{"compound": "Ca2LuGeN", "space_group": "P4/mmm, no. 123", "method": "BLYP", "enthalpy of formation [eV/atom]": -0.97}
{"compound": "BaSrCu2Si4", "space_group": "C2/m", "system": "2 + 2 superlattice", "method": "DFT-r2SCAN", "average distance between Ba and its 15 nearest neighbours [Å]": 3.353, "average distance between Sr and its 15 nearest neighbours [Å]": 3.327}
{"compound": "Na2SrCaSb2", "space_group": "P-4m2, no. 115", "system": "superlattice with a 3 + 3 repeat", "method": "DFT-PBEsol", "remark": "doubtful", "harmonic average of the effective mass of holes over crystal directions [m_e]": 3.911}
{"compound": "SnAu", "space_group": "P6/mmm, no. 191", "system": "superlattice with a 1 + 1 repeat", "experiment": "SnAu (P63/mmc): volume = 22.35 Å³/atom (diffraction)", "method": "DFT-r2SCAN", "mean atomic volume [Å^3/atom]": 23.0}